Computed values

wurtzite ZnTe [P63mc] by PET-OMat-S (machine-learned potential) → V/N 29.6 Å3/atom; vs observed: volume 27.59 Å³/atom (diffraction)
hexagonal SnSiO4 [P63mc] by PBEsol (remark: doubtful) → directional harmonic mean hole mass ⟨1/m_h*⟩⁻¹ 2.758 m0
pyrite-type RuS2 [Pa-3] by PBEsol → softest optical mode frequency at q = 0 (negative if unstable) 178.8 cm⁻¹
monoclinic MnFe2Ni3 intermetallic [P2/m] by MEAM (force field) → V/N 11.6 Å3/atom